First-principles data

Q: What does r²SCAN give for the (010) surface of CoSn4 (Ccce) (remark: on (010), next to Sn)?
A: The dissociative adsorption barrier of gas-phase H2 (r2SCAN) is 0.93 eV, the r²SCAN co-adsorption energy of adjacent H2 fragments is 0.49 eV and the transition-state energy ETS for dissociative adsorption of H2 (r²SCAN) is 0.93 eV.

Task: estimate the the study of a defect (r2SCAN, against HSE06's band edges) result for phosphorus substituting for sulfur in rhombohedral MgBe2S3 (R3m, #160).
Answer: formation energy of the defect with the Fermi level at mid-gap, under growth conditions that favour it 1.71 eV

Task: estimate the r²SCAN result for trigonal BaGa4O7 (P312, #149).
Answer: shear modulus μ 71 GPa and Young's modulus 184 GPa

Task: estimate the r²SCAN result for rhombohedral Hf3V11C12 (R-3, #148).
Answer: volume 10 Å^3/atom

Task: estimate the r2SCAN+U+rVV10 result for TiNbV2O9F (P4/n).
Answer: volume 12 Å^3/atom

Q: What does RPBE give for rhombohedral Li2BaMg2Si2(10-11) surface (R-3m, #166)?
A: The E_ads(N) from RPBE is 0.15 eV.

Q: What does r2SCAN+U+rVV10 give for triclinic Na4Fe5O10(001) surface (P-1, #2)?
A: The surface energy γ is 0.8 J m⁻².

Q: What does r²SCAN give for monoclinic Ba3Tl2P4 (C2/c, #15)?
A: The total magnetic moment per atom is 0.0 Bohr magnetons per atom.

Task: estimate the r²SCAN result for triclinic CoAu7As16 (P1, #1).
Answer: shear modulus μ 31 GPa and Young's modulus 80 GPa

Task: estimate the r²SCAN result for trigonal FeSi14H12 (P3, #143).
Answer: total magnetic moment per atom 0.0 Bohr magnetons per atom

Q: What does GGA-PBEsol give for K2YHfAu4 (P4/mmm)?
A: The total magnetic moment per atom is 0.0 Bohr magnetons per atom.

Q: What does HSE give for Sr12RuGe3H6O4 (Im-3)?
A: The computed Eg^dir is 0.95 eV and the computed Eg^SOC is 0.90 eV.

Q: What does r2SCAN+rVV10 give for trigonal CaPbCdF6 (P3m1, #156)?
A: The E_f is -3.1 eV/atom.

Task: estimate the r²SCAN result for hexagonal Li4BaZn (P-6m2, #187).
Answer: total magnetic moment per atom 0.0 Bohr magnetons per atom

Q: What does the study of a defect (r2SCAN, against HSE06's band edges) give for chromium substituting for scandium in tetragonal Sc2MoO6 (P42/mnm, #136)?
A: The formation energy of the defect with the Fermi level at mid-gap, under growth conditions that favour it is 0.20 eV.

Q: What does HSE give for hexagonal Sr3InN3 (P63/m, #176)?
A: The computed energy band gap is 1.2 eV.

Q: What does r²SCAN give for triclinic Cu2Ga3Al3TeS9 (P1, #1)?
A: The E_f is -0.9 eV/atom.

Q: What does r²SCAN give for orthorhombic ZrIr(112) surface (Cmcm, #63)?
A: The work function φ is 4.0 eV.

Task: estimate the r²SCAN result for cubic Ag3Ir3O11 (Pn-3, #201).
Answer: density 8.90 g/cm3, decomposition energy ΔEd (compound minus competing phases) 165 meV/atom, cohesive energy Ec 4.02 eV/atom and total DOS at the Fermi energy 0.42 per eV per atom

Task: estimate the r²SCAN result for orthorhombic Rh5In6 (Immm, #71).
Answer: compression modulus 147 GPa

Q: What does band alignment in G0W0 (on r2SCAN's bands) give for trirutile-type Al2TeO6(101) surface?
A: The quasiparticle ionisation energy (IE) from G_0W_0 is 9.00 eV and the one-shot GW electron affinity at the most stable facet is 3.65 eV.

Q: What does DD-r2SCANH with spin-orbit coupling give for Y2ZnF8 (I-4)?
A: The computed energy band gap is 11.9 eV.

Task: estimate the r²SCAN result for tetragonal YPt5Al(113) surface (P4/mmm, #123).
Answer: work function φ 4.9 eV

Task: estimate the r²SCAN result for the (101) surface of ZrPt12 (I4/mmm).
Answer: surface energy γ 1.1 J m⁻²

Task: estimate the r²SCAN result for hexagonal KLi5Nb6O12 (P63/mmc, #194).
Answer: E_f -2.6 eV/atom

Task: estimate the GGA-PBEsol result for tetragonal CaZr2N3 (I4/mmm, #139).
Answer: total magnetic moment per atom 0.0 Bohr magnetons per atom

Task: estimate the HSEsol result for trigonal SrCa2F6 (P-3m1, #164).
Answer: E_f -4.1 eV/atom

Q: What does PBE0 give for monoclinic TcSi23O48 (C2, #5) (remark: the magnetic order is undecided)?
A: The total magnetic moment per atom is 0.0 Bohr magnetons per atom.

Task: estimate the GGA-PBEsol result for tetragonal Fe4Ni5Al10(120) surface (I4/m, #87) (no spin).
Answer: work function φ 4.8 eV

Q: What does r²SCAN give for tetragonal LaFe2P2 (I4/mmm, #139)?
A: The computed energy band gap is 0.0 eV.
Experimentally, LaFe2P2 (I4/mmm) has a band gap of 0 eV (a metal, no gap).

Task: estimate the r²SCAN result for hexagonal ZnSc2Ga2O7(20-21) surface (P63mc, #186) (remark: may be polar).
Answer: surface energy γ 1.4 J m⁻²

Q: What does r²SCAN give for Mg2SeS (P-6m2)?
A: The density is 3.49 g/cm3, the decomposition energy ΔEd (compound minus competing phases) is 44 meV/atom and the cohesive energy Ec is 3.76 eV/atom.